Within GGA-PBEsol, Na2As2SnS6 [P-3] is found to have a c13 of 15.18 GPa, a c33 of 44.40 GPa, a c44 of 11.47 GPa, a Poisson's ratio ν_H in the Hill approximation of 0.281, a polycrystalline P-wave velocity of 4.064 km/s and a speed of sound (shear waves, polycrystal) of 2.242 km/s. Within HSE03, boron nitride [Fmm2] ((010) plane strained biaxially by +4.5%, remaining dimensions unchanged) is found to have a calculated VBM–CBM gap of 4.1 eV. As measured, unstrained BN (h-BN, P63/mmc) has a band gap of 6.1 eV. Within PET-OMAD-S+D3(BJ) (machine-learned potential), monoclinic silver carbonate is found to have a cell volume per atom of 12 Å^3/atom. As measured, it has a volume of 12.57 Å³/atom (diffraction). Within revPBE, cubic barium zirconate (+2.4% uniaxial deformation along [111]) is found to have an electron effective mass of 0.51 m_e. Within PET-OMat-S (machine-learned potential), BaSrPCl [P4/mmm] is found to have a lowest optical-branch frequency at the BZ center (negative for an imaginary mode) of 45.25 cm^-1. Within PET-MAD-S 1.6 (machine-learned potential), NiAs-type titanium arsenide ((0001) plane strained biaxially by +1.6%, remaining dimensions unchanged) is found to have a lowest optical-branch frequency at the BZ center (negative for an imaginary mode) of 182.9 cm^-1. Within r²SCAN, rutile magnesium fluoride ((001) plane strained biaxially by +0.8%) is found to have a calculated direct gap E_g,dir of 7.736 eV. In the lab, unstrained MgF2 (P42/mnm) shows a band gap of 12.0 eV. VZrTiN3 [P3m1] (+4.5% [11-20]/[0001] shear strain) was studied in GGA-PBEsol, where its density of states within about 0.2 eV of the Fermi energy equals 0.504 states/eV per atom, its strain energy E_s equals 13.19 meV/atom and its shear stress equals 9.602 GPa.